- Na2SO (P31m), +1% (0001) biaxial strain: PBE+D3(BJ) calculated direct band gap 1.515 eV
- ordered PbS0.375Se0.625 (Pm), -0.8% (001) biaxial strain: hybrid DFT (HSE06) calculated band gap 0.73 eV
- ordered Ga1.5Al0.5NAs (Cm): DFT (PBE) E_form -0.22 eV/atom
- α-GeTe (R3m), -0.5% (11-20) biaxial strain: DFT (PBE) volume per atom 28.6 A^3/atom; vs measured: unstrained GeTe (Fm-3m): volume = 26.81 Å³/atom (diffraction)
- intermetallic Pt2Cu3Al3 (P-6m2): DFT (PBE) a 4.243 Å, lattice constant c 7.789 Å, density 9.049 g/cm3, mean nearest-neighbour distance 2.501 Å
- intermetallic IrPd3 (P-6m2), at p = 2 GPa: DFT-LDA DOS(E_F) 1.740 states/eV per atom
- RbNbF3 (rubidium niobium fluoride) (Pm-3m): DFT (r2SCAN) near-Fermi-level density of states (DOS, window half-width ≈ 0.2 eV) 1.216 states/eV per atom
- TiTaCN (R3m): DFT (PBE) near-Fermi-level density of states (DOS, window half-width ≈ 0.2 eV) 0.342 states/eV per atom, average Fermi velocity 6.554 10⁵ m/s